Cr3Si-type V3Ge was studied in DFT-LDA, where its density of states within about 0.2 eV of the Fermi energy equals 1.509 states/eV per atom.
LiAuCl2 in R-3m was studied in DFT (PBE), where its CBM effective mass equals 0.36 m₀.
Ge3SiO8 in Cmmm was studied in DFT (PBEsol), where its lowest optical phonon frequency at Γ (imaginary shown as negative) equals 167.6 cm-1, its mean clamped-ion dielectric constant equals 4.132 and its n_avg (long-wavelength limit, mean over directions) equals 2.033.
Within DFT (PBE), Ta2CS in R-3m is found to have a Debye temperature from elastic wave velocities of 390.0 K.
Within DFT (PBEsol), Cu3 Mn1 in #65 (uniaxial [010] strain of +1.5%, laterally clamped) (remark: not the ground state) is found to have a net spin moment of 0.89 Bohr magnetons per atom.
Cu3 Mg1 O4 in #156 was studied in PET-OMat-S (machine-learned potential), where its G_VRH equals 27.04 GPa, its aggregate Young's modulus Y (VRH) equals 75.88 GPa, its elastic modulus C11 equals 170.8 GPa, its elastic modulus C12 equals 115.8 GPa, its elastic modulus C13 equals 102.8 GPa and its elastic modulus C33 equals 192.6 GPa.
Within DFT (PBE), N4 P1 Sc5 in #166 is found to have an E_form of -1.74 eV/atom.
Within DFT (PBEsol), niobium tin carbide MAX phase in #194 is found to have a calculated band gap of 0.00 eV. As measured, Nb2SnC (P63/mmc) has a band gap of 0 eV (a metal, no gap).
As4 Ca4 Ga1 Li1 in #8 was studied in revPBE, where its direction-averaged hole mass m_h (harmonic mean) equals 0.294 m₀.
Cl6 K3 Mn1 Na1 in #167 (magnetic ordering: ferromagnetic) was studied in r2SCAN meta-GGA, where its net spin moment equals 0.45 Bohr magnetons per atom.
Within vdW-DF-cx, zinc blende ZnSe in #216 is found to have a G_VRH of 19.66 GPa, an aggregate Young's modulus Y (VRH) of 53.81 GPa, an elastic modulus C11 of 83.78 GPa, an elastic modulus C12 of 60.27 GPa and an elastic modulus C44 of 27.75 GPa. Experiment gives it a shear modulus of 29.1 GPa, a Young's modulus of 67 GPa (polycrystal, standard CVD), a C11 of 80.96 GPa (cubic, single crystal, 298 K, constant E), a C12 of 48.8 GPa (cubic ZnS structure) and a C44 of 44.1 GPa (298 K).
Within rSCAN, Al2 O6 Sr1 Ti1 in #155 is found to have a calculated band gap of 2.08 eV.
Ru2FeNi in C2/m (-2.4% biaxial strain in the (001) plane) was studied in DFT (PBE), where its net spin moment equals 0.51 Bohr magnetons per atom.
Hf1 S8 Zr3 in #121 (1.5 GPa) was studied in DFT (PBE), where its direction-averaged hole mass m_h (harmonic mean) equals 0.444 m₀.
Mn2V2GeSi in P4mm was studied in SevenNet-l3i5 (machine-learned potential) (remark: not the ground state; without LO-TO splitting), where its highest-frequency Γ mode without LO–TO splitting equals 437 cm-1.
Ge1 O3 Ti1 in #148 (under biaxial strain of -2% in the (0001) plane) was studied in HSEsol, where its calculated E_g (direct) equals 2.468 eV.
O3 Ti1 Y1 in #156 was studied in PET-OMat-S (machine-learned potential), where its volume per atom equals 12.1 A^3/atom. When O3 Ti1 Y1 (Pnma) is measured, the volume is 11.55 Å³/atom (293 K, diffraction).
Within DFT (PBE), V4CN3 in Pm-3m is found to have a volume per atom of 8.8 A^3/atom.
Ga1 In1 O3 in #155 was studied in PET-OMat-S (machine-learned potential), where its volume per atom equals 11.6 A^3/atom. In experiments on Ga1 In1 O3 (P63/mmc), the volume is 11.42 Å³/atom (diffraction).
Within PET-OMat-S (machine-learned potential), Si6GeC5 in P31m (-1% biaxial strain in the (0001) plane) is found to have a total energy per atom referenced to zero strain of 3.487 meV atom⁻¹ and an average in-plane stress (σ_xx + σ_yy)/2 (tensile > 0) of -4.785 GPa.
Within DFT (PBE), C1 Mo1 N1 Ti2 W1 in #44 (under biaxial strain of +1.5% in the (001) plane) is found to have a density of states within about 0.2 eV of the Fermi energy of 0.867 states/eV per atom, a total energy per atom referenced to zero strain of 7.879 meV atom⁻¹ and an average in-plane stress (σ_xx + σ_yy)/2 (tensile > 0) of 6.270 GPa.
Ge1 O4 Si1 in #65 (in the TiSiO4 lattice) was studied in PET-OMat-S+D3(BJ) (machine-learned potential), where its lowest optical phonon frequency at Γ (imaginary shown as negative) equals 182.3 cm-1.
Within DFT (PBE), monoclinic tungsten(VI) oxide in #14 (+0.8% strain applied along the [001] axis) (remark: doubtful: the cells may differ in a second way, such as a distortion that only some of them made, so their differences needn't come from the stated change) is found to have an avg. transverse strain ε_T of -0.384 %.
Within DFT (PBE), Co1 Ni2 Si6 in #164 (under biaxial strain of -0.5% in the (0001) plane) is found to have a volume per atom of 13.0 A^3/atom.
Within DFT (PBE), IrAl5Cu in P-6m2 (+3% biaxial strain in the (0001) plane) is found to have a volume per atom of 15.7 A^3/atom.
chromium diselenide (CrSe2) in #227 was studied in DFT (PBE), where its density of states within about 0.4 eV of the Fermi energy equals 0.586 states/eV per atom, its spin polarisation in the vicinity of the Fermi level equals 64.34 % and its highest spin moment of any atom equals 2.893 μB.
Se4 Sn1 Zr1 in #164 (+2.4% (0001) biaxial strain, out-of-plane dimension fixed) was studied in PBE+D3(BJ) (remark: doubtful: the gap is so narrow that the bands may be inverted), where its CBM effective mass equals 0.49 m₀.
Within PET-OMAD-S+D3(BJ) (machine-learned potential), La1 Na1 Nb1 O6 Sc1 in #12 (+3% strain applied along the [100] axis) is found to have a total energy per atom referenced to zero strain of 7.270 meV atom⁻¹ and a longitudinal stress in uniaxial tension (+) or compression (−) of 5.955 GPa.
Within RPBE, Hf1 N2 Zr1 in #123 (3 GPa) is found to have a density of states within about 0.2 eV of the Fermi energy of 0.323 states/eV per atom and a ⟨v_F⟩ of 9.731 10⁵ m/s.
A sheet of Bi2 Pb1 Te4 was studied in HSE06@PBE, where its calculated band gap equals 1.32 eV.
Hf1 N3 Nb1 Ti1 in #164 was studied in TPSS, where its calculated band gap equals 0.00 eV.
La1 Mn3 O7 Sr2 in #47 was studied in PBE+U, where its lattice parameter a equals 3.869 Å, its cell length b equals 4.109 Å and its lattice parameter c equals 11.86 Å.